At the HSE06+D3(BJ) level, monoclinic GeTe2 (No. 14) (in the SiTe2 lattice) shows a calculated VBM–CBM gap of 0.5 eV. Measurements on GeTe2 (phase not stated) find an optical gap of 0.84 eV (film, annealed at 80 °C, partly crystallised, Tauc plot).

According to M08-HX, trigonal zinc oxide (ZnO) (No. 156) ((0001) in-plane biaxial strain of +3.6%) has a calculated VBM–CBM gap of 5.7 eV. Experiment gives unstrained ZnO (P63mc) a band gap of 3.28 eV (powder, 300 K, photoluminescence).

According to TPSS, tetragonal lanthanum ruthenium titanium oxide (La2RuTiO6) (No. 123) has a calculated VBM–CBM gap of 0.0 eV.

At the DFT-PBEsol level, cubic cobalt indium germanide (Co2InGe) (No. 225) shows a calculated VBM–CBM gap of 0.0 eV.

According to DFT-HSE06, NbPt (P4/nmm) (on the lattice of NbCu) has a calculated VBM–CBM gap of 0.0 eV. In the lab, unstrained NbPt (phase not stated) shows a band gap of 0 eV (a metal, no gap).

At the r2SCAN+SOC level, tetragonal lanthanum ruthenium zinc carbide (LaRu2Zn2C) (No. 123) shows a calculated VBM–CBM gap of 0.0 eV.

At the SOGGA11-X level, Sc4In3N7 (I4/mmm) shows a calculated VBM–CBM gap of 3.4 eV.

At the DFT-HSE06 level, trigonal radium strontium lead arsenide (RaSr2Pb6As6) (No. 162) shows a calculated VBM–CBM gap of 0.5 eV.

At the DFT-HSE06 level, cubic Ba2AsTaO6 (No. 225) shows a calculated VBM–CBM gap of 3.3 eV.

According to DFT-PBEsol, hexagonal magnesium indium tin oxide (MgIn2SnO6) (No. 187) has a calculated VBM–CBM gap of 0.0 eV.

According to DFT-PBEsol, CuGeSiP3 (Cm) (-2.25% biaxial strain in the (100) plane) has a calculated VBM–CBM gap of 0.0 eV.

According to N12-SX, tetragonal Y-Rh-Pt compound Y4Rh3Pt (No. 123) has a calculated VBM–CBM gap of 0.0 eV.

At the DFT-r2SCAN level, hexagonal Hf-Rh-Pd-Al compound Hf3Rh2PdAl3 (No. 189) shows a calculated VBM–CBM gap of 0.0 eV.

According to vdW-DF-C09, monoclinic iridium tin telluride (IrSnTe) (No. 14) has a calculated VBM–CBM gap of 0.5 eV.

At the DFT-r2SCAN level, cubic francium silver chloride (Fr2AgCl6) (No. 225) (at 4.5 gigapascals) shows a calculated VBM–CBM gap of 0.0 eV.

According to evGW@r2SCAN, tetragonal strontium lithium sulfide (SrLi2S2) (No. 141) has a calculated VBM–CBM gap of 5.2 eV.

At the M11 level, orthorhombic copper cadmium gallium telluride (CuCd2GaTe4) (No. 31) shows a calculated VBM–CBM gap of 5.7 eV.

According to r2SCAN+rVV10, orthorhombic Co-Al compound Co5Al6 (No. 71) (+1.6% axial strain along [100] at fixed cross-section) has a calculated VBM–CBM gap of 0.0 eV.

At the BLYP level, hexagonal Zr-In compound Zr3In (No. 194) (in the Ti3In lattice) shows a calculated VBM–CBM gap of 0.0 eV.

At the mTASK level, monoclinic Au-Zn-Al compound Au8Zn2Al (No. 12) ((100) in-plane biaxial strain of -3%) shows a calculated VBM–CBM gap of 0.0 eV.

At the M08-SO level, SrCuSF (P4/nmm) (-3.6% uniaxial strain along [001], other dimensions held) shows a calculated VBM–CBM gap of 5.6 eV. Experiment gives unstrained SrCuSF (P4/nmm) a band gap of 3.1 eV.

At the DFT-HSE06 level, cubic Mg-La-Y-Al compound MgLaYAl (No. 215) shows a calculated VBM–CBM gap of 0.0 eV.

According to MS0, tetragonal Mo-Ni-Ga compound MoNi2Ga (No. 123) has a calculated VBM–CBM gap of 0.0 eV.

At the HSE06+D3 level, orthorhombic zinc tin oxide (ZnSnO2) (No. 74) shows a calculated VBM–CBM gap of 2.1 eV.

At the DFT-HSE06 level, monoclinic titanium molybdenum rhenium selenide (TiMoReSe6) (No. 8) ((010) in-plane biaxial strain of -3.6%) shows a calculated VBM–CBM gap of 0.0 eV.

At the DFT-HSE06 level, tetragonal ordered SnS0.2Se0.6Te0.2 (No. 107) shows a calculated VBM–CBM gap of 0.3 eV.

According to DFT-r2SCAN, Pt3Cu4 (R3m) (+3% biaxial strain in the (10-10) plane, other dimensions held) has a calculated VBM–CBM gap of 0.0 eV.

At the DFT-PBEsol level, orthorhombic YGeNO2 (No. 74) shows a calculated VBM–CBM gap of 1.6 eV.

According to DD-r2SCANH, C20H28Br2O4 (P21/c) has a calculated VBM–CBM gap of 6.7 eV.

At the r2SCAN+rVV10 level, gray As (No. 166) (uniaxial [11-20] strain of +3%) shows a calculated VBM–CBM gap of 0.0 eV. Measurements on unstrained As (Cmce) find a band gap of 0.29 eV (quoted from a scanning tunnelling study).

At the rev-vdW-DF2 level, cubic indium tin selenide (In4SnSe4) (No. 205) shows a calculated VBM–CBM gap of 0.8 eV. When it is measured, the band gap is 1.6 eV (powder, diffuse reflectance UV-visible spectroscopy).

According to MS0, tetragonal Ti-Ir compound Ti8Ir (No. 139) (at 12 gigapascals) has a calculated VBM–CBM gap of 0.0 eV.